LiFePO4 (I-4), spins ferromagnetic
functional: DFT (r2SCAN)
volume per atom: 12 A^3/atom
lab value: LiFePO4 (Pnma): volume 10.40 Å³/atom (293 K, diffraction)

H2SO4 (P212121)
functional: r2SCAN+D3(BJ)
volume per atom: 10 A^3/atom
lab value: H2SO4 (C2/c): volume 11.15 Å³/atom (diffraction)

SrGd2Rh8B6 (strontium gadolinium rhodium boride) (Fmmm)
functional: PBE+U
volume per atom: 14 A^3/atom

InBAsSb (Pmm2)
functional: PET-OMat-S (machine-learned potential)
remark: doubtful: it relaxed to a cell whose proportions differ from the given one's by over 8%
volume per atom: 23 A^3/atom

HgSbSe2 (R-3m)
functional: DFT-PBE
volume per atom: 27 A^3/atom

RhPtCuAl (F-43m), at 9 GPa
functional: SevenNet-0 (machine-learned potential)
volume per atom: 13 A^3/atom

simple cubic Bi
functional: DFT-PBE
volume per atom: 35 A^3/atom
lab value: Bi (R-3m): volume 35.38 Å³/atom (diffraction)

CrNbSe4 (chromium niobium selenide) (P-6m2)
functional: DFT (LDA)
remark: doubtful
volume per atom: 19 A^3/atom

NaAsS2 (R-3m), at 4.5 GPa
functional: PBE+D3(BJ)
volume per atom: 18 A^3/atom
lab value: NaAsS2 (P21/c) at ambient pressure: volume 23.13 Å³/atom (diffraction)

Sn3SiO8 (Cmmm)
functional: rigid-ion Morse (force field)
volume per atom: 11 A^3/atom

Ba4BiSb (barium bismuth antimonide) (I4mm), -2.4% biaxial strain in the (001) plane
functional: PET-MAD-S 1.6 (machine-learned potential)
volume per atom: 42 A^3/atom

Janus SnSSe (P3m1), +0.5% biaxial strain in the (0001) plane
functional: PBEsol+D3(BJ)
volume per atom: 23 A^3/atom

Sn6Pb5Si (P1)
functional: r2SCAN+SOC
volume per atom: 36 A^3/atom

ordered In1.5Al0.5AuSb3 (C222)
functional: DFT-PBEsol
volume per atom: 32 A^3/atom

wurtzite MgTe
functional: PET-OMAD-S (machine-learned potential)
volume per atom: 33 A^3/atom
lab value: volume 33.00 Å³/atom (diffraction)

Sc3InN4 (Cmmm), -2.4% biaxial strain in the (001) plane
functional: DFT-PBE
volume per atom: 12 A^3/atom